{"compound": "GeS2", "space_group": "Fdd2", "method": "PET-OMAD-S (machine-learned potential)", "volume [Å³/atom]": 27.5, "measured": "volume = 24.82 Å³/atom (diffraction)"}
{"compound": "MoTi", "space_group": "I4/mmm, #139", "method": "HISS", "density of states within about 0.2 eV of the Fermi level [states/eV per atom]": 0.934}
{"compound": "ordered Ga0.5Al0.5As0.75Sb0.25", "space_group": "Cmm2, #35", "method": "r2SCAN meta-GGA", "bulk modulus [GPa]": 68}
{"compound": "In2GaZnAu4Ba2", "space_group": "C222, #21", "system": "+2% (001) biaxial strain", "method": "MACE-MPA-0 (machine-learned potential)", "volume [Å³/atom]": 25.9}